DFT results

Q: What does GW (G0W0 from PBE) give for hexagonal gallium nitride (+3% biaxial strain in the (0001) plane)?
A: The calculated band gap is 2.62 eV.
Experimentally, unstrained GaN (wurtzite, P63mc) has a band gap of 3.4 eV (at Γ).

Task: estimate the GW (G0W0 from PBEsol) result for gallium aluminum arsenide (Ga₃AlAs₄) (Pm) (+4.5% shear strain between [001] and [100]).
Answer: calculated band gap 0.85 eV
In the lab, Ga0.75Al0.25As (alloy, F-43m) shows a band gap of 1.81 eV (film, 300 K, direct, reflectivity).

Q: What does DFT (PBE) give for ReMoO6 (P4/nmm)?
A: The atomic volume is 13.8 Å3/atom.

Task: estimate the GLLB-SC result for indium aluminum phosphide (InAlP₂) (P4̄m2) (-3% uniaxial strain along [001]).
Answer: average electron effective mass 0.29 mₑ

Q: What does r²SCAN+D3(BJ) give for zinc aluminum tin oxide (Zn₃Al₂SnO₈) (Cm) (on the lattice of Cd3Al2SnO8)?
A: The calculated band gap is 1.78 eV.

Task: estimate the HSEsol result for sodium manganese oxide (Na₅MnO₄) (Pmn2₁) (spins ferromagnetic).
Answer: net magnetic moment μ 0.40 μB/atom

Task: estimate the r2SCAN meta-GGA result for Ga₃AsSb₂ (P3m1) (remark: doubtful: it includes the strain energy of another functional's geometry).
Answer: ΔHf -0.27 eV/atom

Task: estimate the DFT (PBEsol) result for SnTi2O6 (C2).
Answer: ΔHf -2.45 eV/atom

Q: What does PBEsol+D3(BJ) give for Hf₄Se₃S₅ (Cm) (Cm order with 58% unlike pairs)?
A: The atomic volume is 21.2 Å3/atom.

Q: What does r2SCAN meta-GGA give for the Sc-Fe compound ScFe₅ (P6/mmm) (at 6 GPa) (remark: doubtful)?
A: The atomic volume is 13.4 Å3/atom.

Task: estimate the AM05 result for tungsten hafnium oxide (WHfO₄) (Cmmm).
Answer: mean density of states in a window of roughly ±0.2 eV centred on EF 0.737 states/eV per atom

Task: estimate the PBE+D3(BJ) result for H₄MgZnO₄ (C2/m).
Answer: minimum first-shell distance around Zn 2.121 angstrom and longest Zn bond length in the first coordination shell 2.154 angstrom

Task: estimate the DFT (PBEsol) result for hafnium cobalt nickel silicide (HfCoNiSi₂) (P4₂/mmc).
Answer: atomic volume 13.1 Å3/atom

Q: What does DFT (PBE) give for spinel MnSc₂S₄ (-1.6% uniaxial strain along [001])?
A: The largest local spin magnetic moment μ_spin is 4.057 μ_B, the strain energy is 0.908 meV per atom and the uniaxial tensile stress (negative in compression) is -0.876 GPa.
Experimentally, unstrained MnSc2S4 (cubic spinel, Fd-3m) has an ordered moment of 5.27 μB (single crystal, for Mn, 1.38 K, single-crystal neutron diffraction refinement).

Q: What does DFT (PBEsol) give for cobalt niobium sulfide (CoNb₃S₆) (P6₃22) (+3% biaxial strain in the (0001) plane)?
A: The atomic volume is 16.7 Å3/atom.

Q: What does RPBE give for tungsten molybdenum oxide (WMoO₆) (P4cc) (-1% biaxial strain in the (100) plane)?
A: The calculated min. direct gap is 0.848 eV.